Calculated properties

r2SCAN predicts that Fe3Co4Ga [P-4m2] has a formation energy of -0.1 eV per atom. B3LYP gives Cu₂SiS₃ [Cmc2₁, orthorhombic] (remark: without LO-TO splitting) an ω_max(Γ) of 545 cm^-1. r2SCAN gives Rh₃Tm₂Li [P3̄m1, trigonal] a density of 10.73 g/cm3, a formation energy with respect to competing phases of 19 meV atom⁻¹ and a total density of states (TDOS) at E_F of 0.34 per eV per atom. r2SCAN+D4 predicts that Bi₄GeSe₄ [P3̄m1, trigonal] has a fraction of incident solar radiation absorbed by a flat surface of 47 %, a plasmonic quality factor −ε_1/ε_2 at 633 nm of 0.00, an optical reflectivity at a wavelength of 633 nm of 53 % and a ΔR between polarizations at 633 nm of 6 points. r2SCAN+U predicts that SnHfO₄ [Cmmm, orthorhombic] has a density of 8.09 g/cm3 and a formation energy with respect to competing phases of 26 meV atom⁻¹. r2SCAN+rVV10 predicts that a (202̄1) slab of Tb (terbium) [P6₃/mmc, hexagonal] has a γ_surf of 1.2 J/m^2. r2SCAN+rVV10 predicts that AuCa₃ [Pnma, orthorhombic] has a formation energy of -0.5 eV per atom. r2SCAN predicts that TiTe (titanium monotelluride) [Pnma, orthorhombic] has a mean atomic volume of 22 Å^3/atom. Experimentally, TiTe (P63/mmc) has a volume of 20.34 Å³/atom (diffraction). HSE06 gives In₂AgAsS₂ [I4̄m2, tetragonal] a calculated smallest valence-to-conduction band separation at the same k-point of 0.80 eV. HSE06+D3 predicts that CsSeH (cesium hydrogen selenide) [R3m, rhombohedral] has a highest Γ-point phonon frequency without LO–TO splitting (HSE06) of 2388 cm^-1, a HSE06 differential Raman cross section per unit volume of the most intense peak above 50 cm⁻¹ of 205.6 10⁻⁹ per cm and steradian, a fraction of the total integrated Raman intensity in the strongest peak (HSE06) of 83 %, a sum of HSE06 scattering efficiencies of all Raman peaks above 50 cm⁻¹ excluding longitudinal optical phonons of 248.4 10⁻⁹ per cm and steradian and a dominant Raman peak frequency from the HSE06 hybrid functional of 2388 cm^-1. PBEsol predicts that In₂GeTe [I4̄2d, tetragonal] has a mean atomic volume of 32 Å^3/atom. PBEsol gives AlZn₇Pr₂ [P4̄m2, tetragonal] a density of 6.89 g/cm3, a formation energy with respect to competing phases of 3 meV atom⁻¹ and a total density of states (TDOS) at E_F of 0.55 per eV per atom. r2SCAN predicts that SnAuY₂ [Amm2, orthorhombic] has a hyperbolic window width ΔE of 0.08 eV, a CIE 1976 a,b chroma of 10, a L* value of 75.8, an a* of -3, a b* (yellowness/blueness) of 9 and a minimum plasma frequency over polarization directions of 1.91 eV. r2SCAN gives a (202̄1) slab of Al₃MnTa₂ [P6₃/mmc, hexagonal] an electron work function of 4.3 eV. r2SCAN+rVV10 predicts that Sc₃Si₅ [P6̄2m, hexagonal] has a rigidity modulus of 81 GPa and a Young's modulus of 193 GPa. r2SCANh predicts that Y₂O₄ [C2/m, monoclinic] has a formation energy of -3.2 eV per atom. r2SCAN+rVV10 gives a (112̄0) slab of GaHgSbTe [R3m, rhombohedral] a γ_surf of 0.4 J/m^2. r2SCAN gives CuAu-type PtNi a ratio of the second-largest to the largest principal plasma energy of 1, a fraction of incident solar radiation absorbed by a flat surface of 27 %, a daylight transmittance at a film thickness of 10 nm of 19 %, a plasmonic quality factor −ε_1/ε_2 at 633 nm of 0.74, an optical reflectivity at a wavelength of 633 nm of 72 % and a ΔR between polarizations at 633 nm of 3 points. r2SCAN+DMFT at 600 K with a fixed double counting, paramagnetic predicts that CoNiSi [Pnma] (double counting: fixed, kelvin: 600) has a calculated paramagnetic-phase band gap from dynamical mean-field theory of 0.0 eV. r2SCANh gives MoSc₂O₆ [P321, trigonal] a calculated smallest valence-to-conduction band separation at the same k-point of 3.65 eV, a calculated E_gap with SO coupling of 3.51 eV, a density of 4.50 g/cm3 and a formation energy with respect to competing phases of 39 meV atom⁻¹. r2SCAN predicts that AlPtSc [Pnma, orthorhombic] has a formation energy of -1.2 eV per atom. HSE06 gives InMg₂CuSe₄ [Cm, monoclinic] (temperature: 300) a largest principal value of the lattice thermal conductivity tensor at 300 K (HSE06, phonon BTE) of 3.48 W/m-K, a directionally averaged lattice thermal conductivity κ_L of the isotopically pure crystal at 300 K from the HSE06 phonon BTE of 2.99 W/m-K, a τ_4ph⁻¹/τ_tot⁻¹ for heat-carrying phonons at T = 300 K (HSE06, Boltzmann equation) of 18.0 %, a κ-weighted median phonon MFP (HSE06, BTE, 300 K) of 57.1 nm, an a-axis lattice thermal conductivity at 300 K (BTE, HSE06) of 2.93 W/m-K and a lattice contribution to the thermal conductivity along b at 300 K (Boltzmann transport, HSE06 hybrid functional) of 3.48 W/m-K. r2SCAN predicts that a (010) slab of AlMg₁₄CuO₁₆ [Pmmm, orthorhombic] has a γ_surf of 1.0 J/m^2. r2SCAN predicts that Zr₃HfO [P1̄, triclinic] has a bulk modulus B_0 of 131 GPa. PET-MAD, anharmonic (SCPH), static frequency at 300 K, on a structure that the potential relaxed and DFT didn't gives InNbHf₂ [P4/mmm, tetragonal] (temperature: 300) a lowest static optical phonon frequency at Γ (SCPH, ML potential, 300 K) of 91 cm^-1. Boltzmann equation in the hybrid HSE06 gives V₄CaO₆ [C2/c, monoclinic] (temperature: 300) (remark: without scattering by spins) an average lattice thermal conductivity at 300 K from the Boltzmann transport equation (HSE06) of 9.27 W/m-K, a HSE06-BTE phonon thermal conductivity at 300 K, minimised over all directions of 6.21 W/m-K and an anisotropy factor κ_lat(max)/κ_lat(min) at T = 300 K from the BTE with the HSE06 hybrid functional of 2.33. r2SCAN gives Li₂SrSiO₄ (lithium strontium orthosilicate) [P3₁21, trigonal] a formation energy of -2.9 eV per atom. r2SCAN predicts that Ag₅Mg₂ [C2/c, monoclinic] has a magnetic moment of 0.0 μB per atom. r2SCAN+rVV10, from the optical spectrum predicts that PdLi₂Ge [F4̄3m, cubic] has a free-carrier plasma energy of 7.50 eV. r2SCAN+D4 gives Sc₄GeTe₄ [C2/m, monoclinic] a density of 5.29 g/cm3, a formation energy with respect to competing phases of 4 meV atom⁻¹ and a total density of states (TDOS) at E_F of 0.08 per eV per atom. r2SCAN predicts that Heusler AlHfNi₂ has a mean atomic volume of 14 Å^3/atom. r2SCAN+rVV10 gives Ga₄GeBi₂Te [I4̄2m, tetragonal] a density of 6.47 g/cm3, an E_coh per atom of 3.06 eV per atom and a total density of states (TDOS) at E_F of 0.00 per eV per atom.